formula, space group, system, method, remark, result, experiment
orthorhombic AsAu2KO4, #23, -, r2SCAN meta-GGA, -, calculated lowest direct band-gap energy E_dir 1.365 eV, -
triclinic S2Se2Te2Zr3, #1, P1 order with 40% unlike pairs, r2SCAN+D3(BJ), -, density ρ 5.138 g/cm³; average distance from each atom to its closest neighbor 2.650 angstrom; a-axis length 6.608 angstrom; length of lattice vector b 7.466 angstrom; c 9.970 angstrom, -
orthorhombic CoNiPd4, #38, -, PET-OMat-S (machine-learned potential), -, volume per atom 14.0 Å^3/atom, -
α-BMo, -, at 4 GPa, PBEsol+DMFT, -, max. long-lived d moment (PM state) 0.077 μB; largest unscreened (instantaneous) d-shell local moment 1.714 μB; quasiparticle mass enhancement 1.078, -
trigonal CSnTaZr, #156, -, OFR2, -, volume per atom 16.5 Å^3/atom, -
beta-HgS, F-43m, +1.5% biaxial strain in the (001) plane, DFT (PBEsol), -, calculated electronic band gap 0.00 eV, "HgS (F-43m): optical gap = 0.54 eV (film, absorption edge from transmission and reflection)"
TaMnIrNi, Pmmm, -, HSE06 hybrid DFT, -, DOS near E_F (about ±0.2 eV) 0.386 states/eV per atom; spin polarisation near the Fermi level -82.85 %; largest local spin magnetic moment μ_spin 3.508 μB, -
tetragonal Ni2PtTi, #123, -, PET-MAD-S 1.6 (machine-learned potential), -, volume per atom 12.7 Å^3/atom, -
hexagonal GaGe2Ru3, #194, -, SCAN+rVV10, doubtful: it includes the strain energy of another functional's geometry, energy difference ΔE with respect to the P6/mmm arrangement having 60% dissimilar-atom pairs 106.9 meV per atom, -
orthorhombic LiO4ScZn2, #39, -, rigid-ion Morse (force field), doubtful: it relaxed to a cell whose proportions differ from the given one's by over 8%, "speed of sound (shear waves, polycrystal) 2.395 km/s; θ_D from the mean sound velocity 350.4 K", -
orthorhombic NV2Zr, #65, at 10 GPa, PBEsol+DMFT, -, max. long-lived d moment (PM state) 0.214 μB; largest unscreened (instantaneous) d-shell local moment 1.826 μB; quasiparticle mass enhancement 1.242, -
orthorhombic Co4Ge4Hf3, #71, -, PET-OMat-S (machine-learned potential), -, volume per atom 14.8 Å^3/atom, -